Simulation summary

Task: estimate the r²SCAN result for CaFe2O4-type strontium indate.
Answer: atomisation energy per atom 4.79 eV per atom

Q: What does revPBE+D3 give for h-terbium indate?
A: The cell parameter a is 6.339 Å and the lattice parameter c is 12.348 Å.
In the lab, TbInO3 (P63cm) shows a = 6.309, c = 12.307 Å (273 K, diffraction).